Na₂HgGeSe₄ in No. 121 by HSE06 => calculated min. direct gap 1.99 eV
AgCuZnGeTe₄ in No. 82 by HSE06 => calculated min. direct gap 1.01 eV
BaSi2-type barium digermanide by HSE06 => calculated min. direct gap 1.15 eV [experiment: band gap 1.0 eV (orthorhombic)]
Al6Ge5 in R-3c by HSE06 => calculated min. direct gap 1.12 eV
calcium hydroxide chloride (Ca(OH)Cl) in No. 186 by HSE06 => calculated min. direct gap 6.90 eV
RbSrCl₃ in No. 148 by HSE06 => calculated min. direct gap 6.64 eV
tetragonal strontium tungsten oxide by HSE06 => calculated min. direct gap 6.07 eV
LiI in Fm-3m by HSE06 => calculated min. direct gap 5.27 eV [experiment: band gap 6.1 eV (rock salt, mostly low-temperature values)]
monolithium phosphate (LiH₂PO₄) in No. 33 by HSE06 => calculated min. direct gap 7.55 eV
Li3TlCl6 in C2/m by HSE06 => calculated min. direct gap 3.44 eV, calculated Eg^SOC 3.29 eV
defect chalcopyrite mercury gallium telluride by HSE06 => calculated min. direct gap 1.47 eV
La3AlO6 in Cmc21 by r2SCAN+U => calculated min. direct gap 4.72 eV
Cu₂Al₂Te₃S in No. 5 by HSE06 => calculated min. direct gap 2.06 eV
Li₂AgF₃ in No. 164 by HSE06 => calculated min. direct gap 4.36 eV
alpha-quartz germanium(IV) oxide in No. 152 by HSE06 => calculated min. direct gap 5.53 eV [experiment: band gap 6.6 eV (hexagonal, quartz type)]
RbNaPbO₃ in No. 63 by HSEsol => calculated min. direct gap 2.57 eV, theoretical density 5.85 g/cm3, energy relative to the most stable decomposition products 40 meV atom⁻¹
BaYAgSe₃ in No. 63 by HSE06 => calculated min. direct gap 2.38 eV, calculated Eg^SOC 1.97 eV
xenotime yttrium(III) phosphate by HSE06 => calculated min. direct gap 8.04 eV [experiment: optical gap 8.55 eV (powder, 7 K, exciton peak in VUV luminescence excitation spectrum)]
KCr₃O₈ in No. 12 by HSE06 => calculated min. direct gap 3.38 eV, theoretical density 2.91 g/cm3, energy relative to the most stable decomposition products 5 meV atom⁻¹
KLiSi₂O₅ in No. 4 by HSE06 => calculated min. direct gap 6.62 eV, theoretical density 2.52 g/cm3, energy relative to the most stable decomposition products -12 meV atom⁻¹
Gd₃TcO₇ in No. 63 by HSE06 => calculated min. direct gap 1.72 eV
Na2CoSe2 in Ibam by r2SCAN => calculated min. direct gap 1.47 eV
wurtzite-stannite CZSiS by HSE06 => calculated min. direct gap 2.72 eV [experiment: smallest direct gap 3.39 eV (wurtz-stannite, single crystal, E perpendicular to c, extrapolated to 0 K, piezoreflectance)]
HgCd₄Te₅ in No. 82 by HSE06 => calculated min. direct gap 1.24 eV [experiment: HgCd4Te5 (alloy, F-43m): band gap 1.05 eV (300 K, optical transmission)]
stannic fluoride (SnF₄) in No. 139 by HSE06 => calculated min. direct gap 5.86 eV
CaV₄O₆ in No. 63 by HSE06 => calculated min. direct gap 1.21 eV, theoretical density 4.95 g/cm3, energy relative to the most stable decomposition products 26 meV atom⁻¹
Mg₄CdSe₅ in No. 160 by HSE06 => calculated min. direct gap 2.64 eV, theoretical density 3.73 g/cm3, energy relative to the most stable decomposition products 6 meV atom⁻¹
Ag₂HfS₃ in No. 64 by HSE06 => calculated min. direct gap 2.28 eV
RbMnVO4 in P63 by HSE06 => calculated min. direct gap 3.68 eV
Gd3YO6 in Ia-3 by HSE06 => calculated min. direct gap 5.33 eV, theoretical density 7.02 g/cm3, energy relative to the most stable decomposition products 0 meV atom⁻¹
HgCd2Se2S in Cmc21 by HSE06 => calculated min. direct gap 1.20 eV, calculated Eg^SOC 1.11 eV
Li₂CaI₄ in No. 65 by HSE06 => calculated min. direct gap 4.83 eV, calculated Eg^SOC 4.47 eV